DFT results

crystal & space group & functional & volume [Å³ per atom] & measured \\
\hline
Ga2Si2O7 & C2/m & r²SCAN & 10 & - \\
Ag4Zr & C2/m & EAM (force field) & 18 & - \\
InHf2Zr3N4 & C2/m & PBEsol & 14 & - \\
Ni2PtPd5Co4 & P1 & EAM (force field) & 13 & - \\
Al2CuAuTe4 & C2 & PBEsol & 28 & - \\
VPO5 & P4/nmm & PET-OMAD-S+D3(BJ) (machine-learned potential) & 11 & VPO5 (Pnma): volume = 11.87 Å³/atom (diffraction) \\
MgPbP2 & I-42d & PBEsol & 26 & - \\
TaMo5Mn2Ru4 & I4mm & r²SCAN & 14 & - \\